Computed values

crystal & space group & experiment & method & result \\
\hline
NbV2O7 & Pa-3 & - & r2SCAN meta-GGA & E$_{f}$ -2.66 eV per atom \\
In2Se3 & Cc & In2Se3 (R-3m): volume = 27.85 Å³/atom (diffraction) & r2SCANh & atomic volume 29.9 Å3/atom \\
CuGaP & P3, trigonal & - & r2SCAN+rVV10 & E$_{f}$ -0.26 eV per atom \\
ordered Ba$_{0.25}$Sr$_{1.75}$TiTcO$_{6}$ & P4/mmm, tetragonal & - & r2SCAN meta-GGA & shear modulus 106 GPa; E-modulus 268 GPa \\